{"formula": "aluminum antimonide", "xc": "HSE", "calculated band gap [eV]": 1.85, "experiment": "band gap = 1.6 eV (zincblende, 0 K)"}
{"formula": "Pb2AlBiO6", "sg": "Fm-3m", "case": "at 4 GPa", "xc": "HSE06@PBE", "calculated band gap [eV]": 1.90}
{"formula": "PbSnSe2", "sg": "R-3m", "xc": "HSEsol", "calculated band gap [eV]": 0.29}
{"formula": "ZnCdTe2", "sg": "P3m1, #156", "case": "+1.6% biaxial strain in the (0001) plane, other dimensions held", "xc": "GGA-PBE", "calculated band gap [eV]": 0.55}
{"formula": "Ca3SO6", "sg": "Cmcm, #63", "case": "at 2 GPa", "xc": "HSE06@PBE", "calculated band gap [eV]": 3.60}
{"formula": "1T-titanium disulfide", "case": "+1% biaxial strain in the (0001) plane", "xc": "r2SCAN+rVV10", "calculated band gap [eV]": 0.25, "experiment": "unstrained TiS2 (CdI2 type, P-3m1): band gap = 0.3 eV (single crystal)"}
{"formula": "beta-Sn-type indium antimonide", "xc": "r²SCAN", "calculated band gap [eV]": 0.00, "experiment": "InSb (ZnS type, F-43m): band gap = 0.17 eV (298 K)"}
{"formula": "Zr2FeB2", "sg": "P4/mbm", "case": "+1.2% shear strain between [001] and [100]", "xc": "GGA-PBE", "calculated band gap [eV]": 0.00}
{"formula": "GeSi2", "sg": "P-3m1", "xc": "HSE", "calculated band gap [eV]": 1.16}
{"formula": "fluorite zirconia", "case": "at 7.5 GPa", "xc": "GGA-PBEsol", "calculated band gap [eV]": 3.41, "experiment": "ZrO2 (cubic fluorite, Fm-3m) at ambient pressure: band gap = 5.8 eV (indirect)"}
{"formula": "MoSb", "sg": "P-6m2, #187", "xc": "LAK", "calculated band gap [eV]": 0.00}
{"formula": "Al2YbLaO6", "sg": "P-3m1, #164", "xc": "HSE", "remark": "4f levels left out", "calculated band gap [eV]": 5.14}
{"formula": "boron nitride", "sg": "P-6m2, #187", "case": "at 1.5 GPa", "xc": "GLLB-SC", "calculated band gap [eV]": 7.20, "experiment": "BN (P-6m2) at ambient pressure: optical gap = 6.04 eV (deep-UV cryogenic micro-photoluminescence of the exciton)"}
{"formula": "MoWSe4", "sg": "P-6m2, #187", "case": "+3% biaxial strain in the (0001) plane", "xc": "r²SCAN", "calculated band gap [eV]": 0.66, "experiment": "Mo0.5W0.5Se2 (monolayer, P63/mmc): optical gap = 1.63 eV (monolayer, 12 K, photoluminescence)"}
{"formula": "Sc2Ge2Se5", "sg": "P-3m1, #164", "xc": "GW (G₀W₀@PBE)", "calculated band gap [eV]": 1.09}
{"formula": "Ba2ZrSnO6", "sg": "Fm-3m", "xc": "SCAN", "calculated band gap [eV]": 4.73, "experiment": "BaZr0.5Sn0.5O3 (alloy, Pm-3m): band gap = 4.2 eV (UV-vis diffuse reflectance at room temperature)"}